DFT results

When the β-FeB(001) surface [No. 62] (8.0 Å thick layer) is calculated with PBE, the electron work function is 4.7 eV. In experiments on FeB (Pnma), the work function is 3.6 eV.

We ran SevenNet-l3i5 (machine-learned potential) on a freestanding sheet of WNbS4 [No. 6] (1 monolayer) (remark: doubtful: it includes the strain energy of another functional's geometry) and found that its E_f is -0.9 eV atom⁻¹.

When P on the O site (site 7 of 8) in ordered Sn0.5Si0.5O2 [No. 4] (1/16 substitution) is calculated with PBE, the cell spin magnetic moment is 1 μ_B and the highest spin moment of any atom is 0.373 μ_B.

When the SnGe2O6(001) surface [No. 15] (7.9 Å thick layer) is calculated with r²SCAN, the γ_surf is 1.5 J m-2.

When a neutral Cd vacancy in CdZnSSe [P3m1] (36-atom cell, from the pure elements) is calculated with rSCAN (remark: doubtful: it includes the strain energy of another functional's geometry), the defect formation energy is 4.0 eV.

When Cl on the O site (next to 2 Ir and 1 Ru) in IrRuO4 [No. 65] (in-plane biaxial strain of -1.5%, (100)-oriented ({110} in the tetragonal setting), 1 of 16 sites doped) is calculated with PBEsol, the energy of substitution is 3.0 eV.

We ran HSE06@PBE on a sheet of WSSe [R3m] (2 layers) and found that its calculated VBM–CBM gap is 1.5 eV. Measurements on WSSe (R3m) find an optical gap of 1.77 eV (film, 1 layer, 295 K, micro-photoluminescence peak).

We ran PBEsol on Si2CGe [P3m1] and found that its a-axis lattice constant is 3.419 Å and its length of lattice vector c is 5.959 Å.

We ran LDA on S on the N site (next to 1 Ge and 3 Si) in GeSi2N4 [No. 74] (1/16 substitution) and found that its calculated largest energy gap near the Fermi level is 1.031 eV and its calculated ε(lowest unoccupied) − ε(highest occupied) is 0.000 eV.

When the Pb3SSeTe(010) surface [No. 44] (9.5 Å thick layer) is calculated with PET-OMat-S (machine-learned potential), the γ_surf is 0.2 J m-2.

We ran r2SCAN+rVV10 on neutral Mg on the Y site (next to 6 Mg and 6 Y) in Y2Mg [No. 155] (supercell of 24 atoms) and found that its density of states within about 0.4 eV of the Fermi energy is 1.234 states/eV per atom.

We ran PET-OMat-S (machine-learned potential) on In4B4N4As3P [P3m1] and found that its V/N is 15 A^3/atom.

When the PbSc2(10-10) surface [No. 194] (13.3 Å thick layer) is calculated with PBE, the electron work function is 3.5 eV.

We ran MACE-MPA-0 (machine-learned potential) on W6C5 [No. 12] and found that its lowest optical phonon frequency at Γ (imaginary shown as negative) is 66.10 1/cm.

When NbTiHfN3 [No. 107] is calculated with PBEsol, the V/N is 11 A^3/atom.

When SiCO4 [No. 1] is calculated with PBE, the electron effective mass m* is 1.52 mₑ.

When neutral Se on the Bi site in BiNa3Se4 [No. 217] (supercell of 32 atoms) is calculated with r²SCAN, the average outward displacement of the defect's nearest neighbors is -0.156 Å and the maximum displacement of a host atom from its unrelaxed position is 0.156 Å.

When neutral S on the Se site (next to 3 Sn) in Sn2ZrS4Se2 [No. 156] (supercell of 36 atoms) is calculated with HSE06@PBE, the calculated largest energy gap near the Fermi level is 1.348 eV and the calculated ε(lowest unoccupied) − ε(highest occupied) is 1.348 eV.

We ran LDA on the (111) surface of L12 PtNi3 [Pm-3m] (4.2 Å film) and found that its electron work function is 5.3 eV.

When PtPdGe2 [No. 31] is calculated with SevenNet-l3i5 (machine-learned potential), the aggregate shear-wave velocity V_S is 1.498 km/s and the θ_D from elastic constants is 197.2 K.

We ran PBEsol on double perovskite TaLa2LiO6 and found that its electron effective mass m* is 2.16 mₑ.

When the BaSeS3(100) surface [No. 11] (21.7 Å thick layer) is calculated with PBEsol, the average nearest-neighbour interatomic distance is 2.402 Å, the slab thickness between the outermost nuclei is 20.13 Å and the minimum atomic pair distance r_min is 2.175 Å.

When the ordered Hf0.5Ti0.5N(11-20) surface [No. 187] (6.1 Å thick layer) is calculated with PBEsol, the electron work function is 3.8 eV.

We ran r²SCAN on a neutral Te-site vacancy in TlLi3Te3 [No. 221] (supercell of 28 atoms) and found that its average outward displacement of the defect's nearest neighbors is 0.214 Å and its maximum displacement of a host atom from its unrelaxed position is 0.312 Å.